First-principles data

| Crystal | Symmetry | System | Functional | Volume [Å³ per atom] | expt. |
|---|---|---|---|---|---|
| Sr2C3 | C2/m | - | r2SCAN+rVV10 | 17 | - |
| LaYGa2O6 | Pmn21 | - | r2SCAN+rVV10 | 11 | - |
| Y4InN5 | C2/m | - | r2SCAN | 14 | - |
| NbMnAuSnSi | Cm | - | r2SCAN | 19 | - |
| KLaFe12O20 | F23 | - | r2SCAN+U | 15 | - |
| TaPd2Se4 | Pmc21 | - | r2SCAN+rVV10 | 22 | - |
| Ga3Te2 | P-3m1 | - | r2SCAN+rVV10 | 28 | - |
| GeW2O7 | P-1 | - | r2SCAN+U+rVV10 | 12 | - |
| TiW4Si3 | I4/mcm | - | r2SCAN | 14 | - |
| Cr2TiN2 | C2/m | no spin | r2SCAN | 10 | - |
| chalcopyrite LiInTe2 | I-42d | - | r2SCAN+rVV10 | 33 | - |
| Zr2TiO6 | P-31m | - | r2SCAN | 12 | - |
| Cr9Te | P4/mmm | - | r2SCAN+rVV10 | 15 | - |
| TiGaSn | I4/mmm | - | r2SCAN | 19 | - |
| SrFeN2 | P21 | - | r2SCANh | 15 | - |
| YMn2Al2 | I4/mmm | - | r2SCAN | 19 | - |
| K3LiMgMn2Zn7InP9 | Cm | - | r2SCAN | 21 | - |
| Lu2BeO4 | I4/mmm | - | r2SCAN | 11 | - |
| Mg2CdBi2 | P-4m2 | - | r2SCAN | 32 | - |
| VPO5 | Pmmn | - | r2SCAN | 14 | VPO5 (Pnma): volume 11.87 Å³/atom (diffraction) |
| K2Fe2VO5(PO4) | C2/m | - | r2SCAN+U | 15 | - |
| MnCu4Sn | F-43m | - | r2SCAN | 14 | - |
| GaTi3O6 | P1 | - | r2SCAN+U | 12 | - |
| TeSe2 | P31 | - | r2SCAN+D4 | 30 | - |
| NaNbO3 | Fd-3m | - | r2SCAN | 14 | NaNbO3 (Pbcm): volume 11.88 Å³/atom (diffraction) |
| NaMgTiTaO6 | R3 | - | PBEsol | 11 | - |
| Cr2SiOSe4 | Pmma | - | r2SCAN+rVV10 | 22 | - |
| Ba2CrMn2P2O2 | I-4m2 | - | r2SCAN | 18 | - |
| BiInNbTe5 | P3 | - | r2SCAN+rVV10 | 32 | - |
| Cu2TaO3 | P2/c | - | r2SCAN | 13 | - |
| NiFe2SiO6 | Pnma | - | r2SCAN+U | 11 | - |
| ordered BiTe0.5Se2.5 | P-3m1 | - | r2SCAN+rVV10 | 28 | - |